DFT results

| Compound | Space group | System | Theory | Remark | Cell volume per atom [Å^3/atom] | measured |
|---|---|---|---|---|---|---|
| tetragonal Cl2FSn | I4/mmm | at a pressure of 6 GPa | PBEsol | - | 26 | - |
| monoclinic CsHSe | P21/m | - | PBEsol+D4 | - | 31 | - |
| hexagonal GeLa2SiZn2 | P-6m2 | - | PET-OMat-S (machine-learned potential) | - | 23 | - |
| TiAg2Al | P4/mmm | - | HSE06 | - | 17 | - |
| cubic Ba2MgO6U | Fm-3m | (111) plane strained biaxially by +3% | PET-OMat-S+D3(BJ) (machine-learned potential) | - | 15 | - |
| orthorhombic cadmium orthogermanate | Pbam | - | optPBE-vdW | - | 12 | Cd2GeO4 (Pnma): volume = 13.54 Å³/atom (diffraction) |
| tetragonal La2N2Ni2SiSn | P4mm | - | AM05 | - | 16 | - |
| tetragonal Br2Cl2CuTl2 | I4/mmm | (110) plane strained biaxially by -1% | MACE-MPA-0 (machine-learned potential) | - | 29 | - |
| cubic perovskite cesium magnesium fluoride | - | - | HSE06 | - | 15 | - |
| tetragonal As4Ga3In2Sb | I-4m2 | - | PET-OMAD-S (machine-learned potential) | - | 26 | - |
| orthorhombic B4Fe2Mo | Immm | (001) plane strained biaxially by +2% | MACE-MPA-0 (machine-learned potential) | - | 8 | unstrained B4Fe2Mo (Immm): volume = 8.47 Å³/atom (diffraction) |
| orthorhombic Al4CuIrPt2 | Cmmm | - | r2SCAN | - | 14 | - |
| monoclinic Co2CuFeGe8La4 | Cm | at a pressure of 7.5 GPa | PBEsol | - | 18 | - |
| triclinic K3MnO7Si2 | P-1 | - | PBE+U | - | 14 | - |
| cubic CaGaLi2 | Fm-3m | - | optB86b-vdW | - | 20 | - |
| 2H-tantalum ditelluride | - | - | r2SCAN+rVV10 | - | 28 | TaTe2 (C2/m): volume = 26.32 Å³/atom (diffraction) |
| tetragonal In4IrPt3Sr2 | P-4m2 | at a pressure of 3 GPa | PBEsol | - | 22 | - |
| BAl6As6Sb | R3m | - | r2SCAN | - | 23 | - |
| monoclinic AlCo2Cu4 | C2/m | - | EAM (force field) | doubtful: it relaxed to a cell whose proportions differ from the given one's by over 8% | 12 | - |
| CoAg | R-3m | +0.8% biaxial strain in the (0001) plane | LDA | - | 13 | - |
| triclinic CHfN2Ti3 | P1 | uniaxial strain ε = -2.4% along [100] | GFN1-xTB (tight binding) | - | 11 | - |
| monoclinic Hf4Sn5Zn2 | P2/m | - | SevenNet-l3i5 (machine-learned potential) | - | 22 | - |
| trigonal Ni3Pb4Pt2 | P3m1 | - | PBEsol | - | 19 | - |
| rhombohedral In2N3Ti5 | R-3m | - | PBEsol | - | 13 | - |